First-principles data

Cu2GaAlO4 (P-3m1, No. 164), under biaxial strain of +2% in the (0001) plane
functional: r2SCAN meta-GGA
computed smallest direct gap: 2.546 eV

CdZn2S3 (P3m1, No. 156), under biaxial strain of +1.2% in the (0001) plane
functional: GW (G0W0@PBEsol)
computed smallest direct gap: 2.177 eV

Ge5SiN8 (R-3m, No. 166), under biaxial strain of +3% in the (0001) plane
functional: r2SCAN meta-GGA
computed smallest direct gap: 1.809 eV

Cs2Sn2Cl3Br3 (P4mm, No. 99)
functional: HSE06@PBE
computed smallest direct gap: 1.111 eV
measured: CsSnCl1.5Br1.5 (alloy, Pm-3m): band gap 2.26 eV (diffuse reflectance)

CsAuCuCl3 (Ama2, No. 40)
functional: DFT (PBE)
computed smallest direct gap: 1.135 eV

In2Ga2Se3Te (P3m1)
functional: PBE+D3(BJ)
computed smallest direct gap: 0.169 eV

W4SeS7 (Cm, No. 8)
functional: PBE+D3(BJ)
computed smallest direct gap: 1.437 eV

ScPb2TaO6 (Amm2), -1% biaxial strain in the (001) plane
functional: DFT (PBEsol)
computed smallest direct gap: 2.828 eV

magnesium telluride (Fm-3m, No. 225)
functional: PBE0@PBE
computed smallest direct gap: 3.578 eV
measured: MgTe (zincblende, F-43m): band gap 3.4 eV (direct, low temperature)

SrCaAsI (Pmm2, No. 25), under biaxial strain of +1% in the (001) plane
functional: r2SCAN meta-GGA
computed smallest direct gap: 1.443 eV

In2AlGaO6 (Cm), -4.5% biaxial strain in the (100) plane, other dimensions held
functional: HSE06@PBE
computed smallest direct gap: 4.309 eV

KCaBi (P4/nmm, No. 129)
functional: HSEsol
computed smallest direct gap: 1.617 eV

Si2CO6 (C222, No. 21)
functional: HSE06 hybrid DFT
computed smallest direct gap: 7.952 eV

CdI2, sheet
functional: DFT (PBEsol)
computed smallest direct gap: 2.671 eV

GaAl2P3 (P3m1, No. 156)
functional: r2SCAN meta-GGA
computed smallest direct gap: 2.543 eV

BaCa2Sb2 (P-3m1), on the lattice of BaCa2Bi2
functional: DFT (PBEsol)
computed smallest direct gap: 1.488 eV

lutetium orthoaluminate (R-3c, No. 167)
functional: HSEsol
computed smallest direct gap: 6.835 eV

Y2Te2S, two-dimensional structure
functional: HSE06 hybrid DFT
computed smallest direct gap: 2.074 eV

AlB2P3 (Cmcm, No. 63)
functional: HSE06@PBE
computed smallest direct gap: 1.356 eV

W3MoS8 (P-6m2, No. 187), +2.4% shear, axes [0001] and [11-20]
functional: HSE06@PBE
computed smallest direct gap: 2.052 eV
measured: Mo0.25W0.75S2 (alloy, P63/mmc): optical gap 1.9 eV (1 layer, reflectance contrast at room temperature)

GaAl3P3As (Cm, No. 8), under biaxial strain of -1% in the (001) plane
functional: DFT (PBE)
computed smallest direct gap: 1.759 eV

baddeleyite-type TiO2 (P21/c)
functional: DFT (PBEsol)
computed smallest direct gap: 2.272 eV
measured: TiO2 (anatase, I41/amd): smallest direct gap 3.5 eV

Ga3As2Sb (Imm2, No. 44)
functional: HSE06@PBE
computed smallest direct gap: 0.799 eV

Y2GaAlO6 (P-6m2, No. 187), at the lattice parameters of Sc2GaAlO6
functional: HSEsol
computed smallest direct gap: 5.644 eV

HfSnO4 (Cmmm, No. 65)
functional: DFT (PBEsol)
computed smallest direct gap: 2.080 eV

Li2BiNbO6 (R-3, No. 148), pressurized to 2 GPa
functional: HSE06 hybrid DFT
computed smallest direct gap: 2.933 eV

WMo3S6Se2 (Cm, No. 8), pressurized to 6 GPa
functional: r2SCAN+D3(BJ)
computed smallest direct gap: 1.521 eV

GaScBN3 (P3m1, No. 156)
functional: revPBE
computed smallest direct gap: 2.458 eV

HgZnAsI (P3m1, No. 156)
functional: HSE06 hybrid DFT
computed smallest direct gap: 0.566 eV

TiSi7C8 (P3m1, No. 156), under biaxial strain of -1.5% in the (0001) plane
functional: DFT-LDA
computed smallest direct gap: 1.386 eV

MoCrO6 (Pm, No. 6)
functional: HSEsol
computed smallest direct gap: 3.690 eV

SiGe (Cm), -3% uniaxial strain along [100]
functional: HSE06@PBE
computed smallest direct gap: 0.736 eV